Simulation summary

DD-r2SCANH gives a Se_Te center (next to 2 Cd and 2 Hg) in Cd2HgZnTe4 (#38) (1 in 16) a theoretical widest gap near the Fermi level of 1.198 eV and a theoretical gap between filled and empty levels of 1.198 eV.

HSE gives a Ga_Cd center in Sr2CdO3 (#44) (1 in 5) a theoretical widest gap near the Fermi level of 2.302 eV and a theoretical gap between filled and empty levels of 0.000 eV.

HSE06+D3 predicts that a neutral Mg interstitial in MgSn3Zn2O6 (Pmm2) (24-atom cell) has a theoretical widest gap near the Fermi level of 0.519 eV and a theoretical gap between filled and empty levels of 0.519 eV.

DSH gives a Ga_In center (5-fold site) in Cd3In2O6 (#160) (1 in 6) a theoretical widest gap near the Fermi level of 2.120 eV and a theoretical gap between filled and empty levels of 2.120 eV.

DFT-LDA gives a Vac_Hg^0 center in CdHgZn2Se4 (#111) (32-atom cell) a theoretical widest gap near the Fermi level of 0.558 eV and a theoretical gap between filled and empty levels of 0.000 eV.

CAM-B3LYP predicts that Zn2TiO4 (dizinc titanate) (#95) has a theoretical widest gap near the Fermi level of 7.343 eV and a theoretical gap between filled and empty levels of 7.343 eV. As measured, Zn2TiO4 (cubic inverse spinel, Fd-3m) has an optical gap of 3.44 eV (direct Tauc plot, phase assigned within multiphase powder, diffuse reflectance Tauc plot).

revPBE0 predicts that zircon scandium orthovanadate has a theoretical widest gap near the Fermi level of 5.026 eV and a theoretical gap between filled and empty levels of 5.026 eV. Experimentally, ScVO4 (I41/amd) has an optical gap of 3.49 eV (77 K, lowest band of the luminescence excitation spectrum).

HSE predicts that a Zr_Hf center in TlCuHfS3 (#63) (1 in 6) has a theoretical widest gap near the Fermi level of 1.679 eV and a theoretical gap between filled and empty levels of 1.679 eV.

HSE gives Zn8S3Se4Te (#6) a theoretical widest gap near the Fermi level of 1.872 eV and a theoretical gap between filled and empty levels of 1.872 eV.

HSE predicts that Rb4Zn2PbSn (Amm2) has a theoretical widest gap near the Fermi level of 0.684 eV and a theoretical gap between filled and empty levels of 0.684 eV.

BEEF-vdW predicts that a Vac_Al^0 center (site 2 of 2) in In2Al3Sb5 (#119) (30-atom cell) has a theoretical widest gap near the Fermi level of 0.524 eV and a theoretical gap between filled and empty levels of 0.000 eV.

HSE06+D3(BJ) gives a Cl_Se center (site 5 of 6) in Ga7AlTe2Se6 (#156) (1 in 18) a theoretical widest gap near the Fermi level of 1.064 eV, a theoretical gap between filled and empty levels of 0.000 eV and a largest spin moment on one atom of 0.095 μB.

GGA-PBEsol gives Au substituting for Si in Cu2CdSiS4 (Pmn21) (1 in 4) a theoretical widest gap near the Fermi level of 0.811 eV and a theoretical gap between filled and empty levels of 0.000 eV. Experimentally, undoped Cu2CdSiS4 (wurtz-stannite, Pmn21) has a band gap of 2.45 eV (300 K, indirect).

r²SCAN gives In3GaS4 (#10) a theoretical widest gap near the Fermi level of 1.945 eV and a theoretical gap between filled and empty levels of 1.945 eV.

HSE06+D3(BJ) gives Y2H2BrI3 (#156) a theoretical widest gap near the Fermi level of 3.823 eV and a theoretical gap between filled and empty levels of 3.823 eV.

CAM-B3LYP predicts that Ca substituting for Rb in CsRbOsO4 (I-4) (1 in 4) has a theoretical widest gap near the Fermi level of 3.272 eV, a theoretical gap between filled and empty levels of 1.607 eV, a net spin moment of the cell of 1 μB and a largest spin moment on one atom of 0.121 μB.

HSE predicts that a Dy_Lu center in fergusonite lutetium orthoniobate (25% Dy) (remark: doubtful) has a theoretical widest gap near the Fermi level of 5.136 eV.

DFT-LDA predicts that a Vac_Ga^0 center (site 1 of 2) in YSc2Ga3N6 (#12) (36-atom cell) has a theoretical widest gap near the Fermi level of 1.568 eV and a theoretical gap between filled and empty levels of 0.000 eV.

OFR2 predicts that a Hf_Nb center in double perovskite Sr2CoNbO6 (#225) (1 in 4) (remark: doubtful: the cell isn't fully relaxed) has a theoretical widest gap near the Fermi level of 0.670 eV and a theoretical gap between filled and empty levels of 0.000 eV.

HSE12s gives In2Ga5P6As (#1) a theoretical widest gap near the Fermi level of 1.916 eV and a theoretical gap between filled and empty levels of 1.916 eV.

r²SCAN predicts that Sr2CuSi2O7 (P-421m) has a theoretical widest gap near the Fermi level of 2.179 eV and a theoretical gap between filled and empty levels of 1.077 eV.

r²SCAN gives a Se_S^0 center in Zn4SSeTe2 (#25) (32-atom cell) a theoretical widest gap near the Fermi level of 1.470 eV and a theoretical gap between filled and empty levels of 1.470 eV.

BLYP gives a Sr_Ca center in RbCaH3 (rubidium calcium hydride) (#221) (1 in 8) a theoretical widest gap near the Fermi level of 3.352 eV and a theoretical gap between filled and empty levels of 3.352 eV.

HISS gives a S_Te center in K3TeH (#221) (1 in 8) a theoretical widest gap near the Fermi level of 4.177 eV and a theoretical gap between filled and empty levels of 4.177 eV.

HSE predicts that BaPtAs2O8 (C2/m) has a theoretical widest gap near the Fermi level of 3.362 eV and a theoretical gap between filled and empty levels of 3.362 eV.

r2SCAN+D3(BJ) gives stannite copper zinc silicon selenide a theoretical widest gap near the Fermi level of 0.806 eV and a theoretical gap between filled and empty levels of 0.806 eV. In experiments on Cu2ZnSiSe4 (wurtz-stannite, Pmn21), the band gap is 2.2 eV (indirect, E parallel to c, extrapolated to 0 K).

HSE gives stannite-type copper zinc tin selenide a theoretical widest gap near the Fermi level of 0.703 eV and a theoretical gap between filled and empty levels of 0.703 eV. In experiments on Cu2ZnSnSe4 (tetragonal (kesterite or stannite), I-4), the band gap is 0.93 eV (300 K, spectroscopic ellipsometry).

PBEsol+D3 predicts that GaB4P5 (#44) has a theoretical widest gap near the Fermi level of 0.285 eV and a theoretical gap between filled and empty levels of 0.285 eV.

HSE gives MgCdZn2Te4 (I-4) a theoretical widest gap near the Fermi level of 2.247 eV and a theoretical gap between filled and empty levels of 2.247 eV.

HISS gives Cl substituting for O (1-fold site) in SeO2 (P212121) (1 in 16) a theoretical widest gap near the Fermi level of 3.030 eV, a theoretical gap between filled and empty levels of 3.030 eV, a net spin moment of the cell of 1 μB and a largest spin moment on one atom of 0.239 μB.

HSE gives an Au_Si center in Si2N2O (disilicon dinitride oxide) (#36) (1 in 16) a theoretical widest gap near the Fermi level of 3.627 eV, a theoretical gap between filled and empty levels of 1.683 eV, a net spin moment of the cell of 1 μB and a largest spin moment on one atom of 0.296 μB.

HISS+SOC predicts that a Vac_Zr^0 center in Cs2ZrSe3 (#63) (24-atom cell) has a theoretical widest gap near the Fermi level of 1.642 eV and a theoretical gap between filled and empty levels of 1.642 eV.